BaZn2Si2O7 (Cmcm), Hg substituting for Zn, 25% Hg; hybrid DFT (HSE06); length of lattice vector a: 13.18 Å; cell length b: 7.967 Å; lattice parameter c: 6.712 Å; ⟨dNN⟩ (dopant site, 4-fold coordination): 2.201 Å; relative change in volume per atom: 3.796 %
rhombohedral Cd2HgSe3 (R3), Au_Cd (site 1 of 2), 1 in 8; DFT (r2SCAN); length of lattice vector a: 7.484 Å; lattice parameter c: 21.33 Å; ⟨dNN⟩ (dopant site, 4-fold coordination): 2.584 Å; relative change in volume per atom: -1.065 %
monoclinic Mo3VSe6Te2 (Cm), W_Mo (next to 6 Se), 1 in 6; r2SCAN+D3(BJ); length of lattice vector a: 6.724 Å; cell length b: 26.50 Å; lattice parameter c: 3.360 Å; ⟨dNN⟩ (dopant site, 6-fold coordination): 2.525 Å; relative change in volume per atom: 0.198 %
monoclinic DyCu4Al8 (C2/m); DFT (PBEsol); length of lattice vector a: 10.12 Å; cell length b: 8.714 Å; lattice parameter c: 5.084 Å
Hf3C2Sn (P63/mmc), Cd substituting for Sn, 1 in 6; DFT (r2SCAN); length of lattice vector a: 3.322 Å; lattice parameter c: 19.77 Å; ⟨dNN⟩ (dopant site, 12-fold coordination): 3.207 Å; relative change in volume per atom: 0.199 %
Sr2AgGa3 (Fmmm), Zn substituting for Ga (site 1 of 2), 1 in 18; DFT (r2SCAN); length of lattice vector a: 8.708 Å; cell length b: 9.058 Å; lattice parameter c: 15.63 Å; ⟨dNN⟩ (dopant site, 3-fold coordination): 2.585 Å; relative change in volume per atom: -0.003 %
trigonal Y3IrAl3SnGe (P3); DFT (r2SCAN); length of lattice vector a: 7.108 Å; lattice parameter c: 4.265 Å
wurtz-stannite AgCd2GaSe4; DFT (r2SCAN); length of lattice vector a: 8.533 Å; cell length b: 7.263 Å; lattice parameter c: 6.945 Å; vs measured: a = 8.405, b = 7.193, c = 6.843 Å (powder X-ray diffraction, on the paper's own axes)
monoclinic InSb3STe5 (Cm); r2SCAN+D3(BJ); length of lattice vector a: 20.36 Å; cell length b: 4.191 Å; lattice parameter c: 7.361 Å; ρ: 6.116 g/cm3; average nearest-neighbor distance: 2.854 Å; cell angle beta (conventional cell): 96.22 degrees
monoclinic LaPtGe3 (P2/m), Al_Ge (site 2 of 3), 8.33% Al; DFT (r2SCAN); length of lattice vector a: 4.336 Å; cell length b: 4.297 Å; lattice parameter c: 11.49 Å; ⟨dNN⟩ (dopant site, 5-fold coordination): 2.640 Å; relative change in volume per atom: 0.034 %
Nb2AlC MAX phase, Pt_Al, 1 in 8; DFT (r2SCAN); length of lattice vector a: 3.112 Å; lattice parameter c: 13.93 Å; ⟨dNN⟩ (dopant site, 12-fold coordination): 2.996 Å; relative change in volume per atom: 0.291 %
kappa-Co3AlC (Pm-3m); DFT (r2SCAN); length of lattice vector a: 3.686 Å
NpTe (Fm-3m); DFT (PBEsol); length of lattice vector a: 6.099 Å; vs measured: a = 6.204 Å (NaCl type, 298 K)
monoclinic LaTaO4 (P2/c); hybrid DFT (HSE06); length of lattice vector a: 5.311 Å; cell length b: 5.721 Å; lattice parameter c: 5.467 Å; ρ: 7.729 g/cm3; average nearest-neighbor distance: 2.001 Å; cell angle beta (conventional cell): 96.76 degrees
cubic Nb3Rh (Fm-3m); DFT (r2SCAN); length of lattice vector a: 6.442 Å; ρ: 9.481 g/cm3; average nearest-neighbor distance: 2.790 Å; shortest nearest-neighbor distance: 2.790 Å
Sr2SbSnAs (P-1), Si substituting for As, 1 in 6; DFT (r2SCAN); length of lattice vector a: 4.535 Å; cell length b: 7.160 Å; lattice parameter c: 11.27 Å; ⟨dNN⟩ (dopant site, 6-fold coordination): 3.034 Å; relative change in volume per atom: 0.388 %
monoclinic Y2Pd2Cu3 (C2/m); DFT (r2SCAN); length of lattice vector a: 9.594 Å; cell length b: 4.281 Å; lattice parameter c: 6.390 Å; ρ: 7.855 g/cm3; average nearest-neighbor distance: 2.648 Å; cell angle beta (conventional cell): 110.5 degrees
HfZr3C2 (P-3m1), Ta substituting for Hf, 16.7% Ta; DFT (r2SCAN); length of lattice vector a: 6.615 Å; lattice parameter c: 5.394 Å; ⟨dNN⟩ (dopant site, 3-fold coordination): 2.177 Å; relative change in volume per atom: -0.928 %
rhombohedral La2Pd (R-3m); DFT (PBEsol); length of lattice vector a: 4.392 Å; lattice parameter c: 15.98 Å; ρ: 7.168 g/cm3; average nearest-neighbor distance: 2.924 Å; average distance between Pd and its 6 nearest neighbours: 2.924 Å
tetragonal Ba5Se4Te (I4/m); hybrid DFT (HSE06); length of lattice vector a: 10.61 Å; lattice parameter c: 6.729 Å; ρ: 4.955 g/cm3; average nearest-neighbor distance: 3.289 Å; average distance between Se and its 6 nearest neighbours: 3.342 Å
Y2Pt3CuGe4 (C222); DFT (r2SCAN); length of lattice vector a: 5.946 Å; cell length b: 5.952 Å; lattice parameter c: 10.24 Å
Sr2ScSbO6 (I4/m), Ca substituting for Sr, 1 in 8; DFT (r2SCAN); length of lattice vector a: 5.646 Å; lattice parameter c: 8.116 Å; ⟨dNN⟩ (dopant site, 12-fold coordination): 2.824 Å; relative change in volume per atom: -0.687 %
trigonal HfZr2Co3 (P-3m1), Mn_Zr (site 1 of 3), 1 in 12; DFT (r2SCAN); length of lattice vector a: 4.495 Å; lattice parameter c: 11.02 Å; ⟨dNN⟩ (dopant site, 8-fold coordination): 2.741 Å; relative change in volume per atom: -1.494 %
Fe6Co3PtNi2 (Imm2); DFT (PBEsol); length of lattice vector a: 3.597 Å; cell length b: 6.936 Å; lattice parameter c: 10.83 Å
hexagonal Au3Ag2Sn3 (P63/mcm); DFT (PBEsol); length of lattice vector a: 8.202 Å; lattice parameter c: 5.707 Å; ρ: 11.62 g/cm3; average nearest-neighbor distance: 2.794 Å; shortest nearest-neighbor distance: 2.774 Å
TiV3C2Ge2 (P3m1), As substituting for Ge (6-fold site), 1 in 8; DFT (r2SCAN); length of lattice vector a: 3.039 Å; lattice parameter c: 12.10 Å; ⟨dNN⟩ (dopant site, 6-fold coordination): 2.559 Å; relative change in volume per atom: 0.076 %
triclinic Ru2Ta2C3 (P-1); DFT (r2SCAN); length of lattice vector a: 3.205 Å; cell length b: 5.212 Å; lattice parameter c: 5.372 Å; ρ: 12.06 g/cm3; average nearest-neighbor distance: 2.089 Å; average distance between Ta and its 5 nearest neighbours: 2.218 Å
Pd16ON31 (R3); DFT (r2SCAN); length of lattice vector a: 14.16 Å; lattice parameter c: 8.679 Å
tetragonal TiMoN (I41md); DFT (r2SCAN); length of lattice vector a: 4.233 Å; lattice parameter c: 8.042 Å; ρ: 7.273 g/cm3; average nearest-neighbor distance: 2.068 Å; shortest nearest-neighbor distance: 2.059 Å
BaIrPdIn2 (Cmme), Cd substituting for In (5-fold site), 1 in 12; DFT (r2SCAN); length of lattice vector a: 6.684 Å; cell length b: 6.642 Å; lattice parameter c: 10.84 Å; ⟨dNN⟩ (dopant site, 5-fold coordination): 2.709 Å; relative change in volume per atom: -0.254 %
La3Pd3Ge, (010)-oriented film, about 9 Å thick (on the ordered crystal's own axes); DFT (PBEsol); length of lattice vector a: 4.131 Å; cell length b: 18.75 Å; average nearest-neighbor distance: 2.728 Å; geometric thickness (center to center of the outermost atoms): 6.952 Å
xifengite (Fe5Si3), vanadium on the Fe site (8-fold site), 1 in 20; DFT (r2SCAN); length of lattice vector a: 6.733 Å; lattice parameter c: 4.691 Å; ⟨dNN⟩ (dopant site, 8-fold coordination): 2.414 Å; relative change in volume per atom: 1.485 %